Simulation summary

indium gallium arsenide InGa$_3$As$_4$ (Cm), +0.8% equibiaxial strain in (100) / DFT-PBE / longest distance from As to its first shell of neighbours: 2.646 Å / strain normal to the (100) plane: -0.329 %
ZrO2 (P42/nmc), +2% uniaxial strain along [100] / GLLB-SC / calculated smallest direct gap: 7.191 eV [lab value: ZrO2 (tetragonal, P42/nmc): smallest direct gap 5.87 eV (film, nanostructure, 5 nm layers in Al2O3 nanolaminate, Al2O3 absorption subtracted, optical transmission and reflection)]
SnGeSiS$_6$ (P2) / DFT-PBEsol / electron effective mass: 0.22 m_e
magnesium zinc oxide MgZnO$_2$ (P3m1), +3% equibiaxial strain in (0001) / GLLB-SC (remark: doubtful) / hole mass (harmonic mean over directions): 1.014 m_e
CuGaCl4 (P2/m) / PBE+D3(BJ) / electron effective mass: 0.68 m_e
In3AlN2P2 (P3m1), on the lattice of Ga3AlN2P2 / DFT-PBEsol / mean distance to the nearest neighbour: 2.080 Å / mean distance from the In site to its first shell of neighbours: 2.188 Å
gallium aluminum nitride GaAlN$_2$ (R-3m) / GW (G0W0@PBE) / calculated smallest direct gap: 4.192 eV
Mn$_3$FeSiO$_7$ (P6$_3$) / DFT-r2SCAN / magnetic moment: 1.53 μB/atom
TaGeSi (I4mm) / DFT-PBE / density: 9.972 g/cm³ / mean distance to the nearest neighbour: 2.735 Å / lattice constant a: 3.345 Å / lattice constant c: 8.382 Å / mean distance from the Ta site to its 10 nearest neighbours: 2.755 Å
Ge3SiO8 (P2), -1% biaxial strain in the (001) plane / DFT-r2SCAN / longest distance from Ge to its first shell of neighbours: 1.941 Å / strain normal to the (001) plane: 0.658 %
sodium mercury vanadium oxide Na$_4$HgVO$_5$ (Cmcm) / PBE+U / formation energy: -1.76 eV/atom
klockmannite CuSe (P63/mmc) / PET-OMat-S (machine-learned potential) / volume: 20.4 Å³/atom [lab value: volume 19.31 Å³/atom (diffraction)]
niobium molybdenum selenide NbMo$_3$Se$_8$ (Pmm2), -1.5% equibiaxial strain in (001) / r²SCAN+D3(BJ) / energy relative to the unstrained cell: 4.018 meV/atom / mean in-plane stress, positive in tension: -1.981 GPa
B2 HfCo / DFT-PBE (remark: not the ground state) / density of states within about 0.2 eV of the Fermi level: 1.001 states/eV per atom / mean Fermi velocity: 3.746 10⁵ m/s / spin polarisation near the Fermi level: -9.81 % / shear modulus (Hill average): 64.98 GPa / Young's modulus (Hill average): 172.1 GPa / elastic constant C11: 248.3 GPa
B$_2$PN, ultrathin sheet, ε$_{biax}$ = -1.5% in plane / AM05 / electron affinity: 3.17 eV
rock-salt ZrN, +1.2% equibiaxial strain in (001) / rSCAN / volume: 12.2 Å³/atom [lab value: unstrained ZrN (Fm-3m): volume 11.99 Å³/atom (diffraction)]
ScBN$_2$ (P3m1) / PET-OMAD-S (machine-learned potential) / lowest optical phonon at the zone centre (negative if imaginary): 103.9 cm⁻¹
scandium indium nitride ScInN$_2$ (P4/mmm) / DFT-PBE / volume: 12.3 Å³/atom
lutetium aluminum oxide LuAl$_3$O$_6$ (R3) / DFT-PBEsol (remark: without LO-TO splitting) / highest zone-center phonon: 730 cm-1
Pb$_2$SrP$_2$O$_8$ (R-3m), same cell size and shape as Ba$_2$SrP$_2$O$_8$ / DFT-HSE06 / calculated band gap: 5.37 eV
Li$_5$SbO (F-43m) / DFT-PBEsol / calculated smallest direct gap: 0.830 eV
Ge3Si13 (Cm) / DFT-PBE / volume: 21.1 Å³/atom
intermetallic PdPtNi$_6$ (Pmm2), FM / DFT-r2SCAN / density of states within about 0.2 eV of the Fermi level: 1.353 states/eV per atom / spin polarisation near the Fermi level: -79.25 % / largest spin moment on one atom: 0.890 μB
ZrTi$_3$N$_4$Cl$_4$ (Cmm2) / PET-OMat-S+D3(BJ) (machine-learned potential) / volume: 17.2 Å³/atom
Li$_2$TiSiO$_5$ (P4/nmm), +0.75% equibiaxial strain in (001) / HSEsol / calculated band gap: 5.12 eV
silver iodide AgI, ultrathin sheet / r²SCAN+D3(BJ) / electron affinity: 3.29 eV
ZrSi5Ge6 (P3m1) / MS2 / calculated smallest direct gap: 0.663 eV
BAl3P2As2 (P3m1) / PET-OMAD-S (machine-learned potential) / volume: 19.4 Å³/atom
HfSiC2 (P3m1) / PET-MAD-S 1.6 (machine-learned potential) / lowest optical phonon at the zone centre (negative if imaginary): 31.47 cm⁻¹
Hg$_2$Ge$_2$N$_3$Cl$_3$ (R3) / r²SCAN+D3(BJ) (remark: doubtful: it includes the strain energy of another functional's geometry) / formation energy: -0.04 eV/atom
HfPtS$_2$Se$_2$, ultrathin sheet / DFT-r2SCAN (remark: doubtful) / electron affinity: 5.21 eV
strontium manganese oxide SrMnO$_3$ (P6$_3$/mmc) / DFT-r2SCAN / lowest optical phonon at the zone centre (negative if imaginary): -62.31 cm⁻¹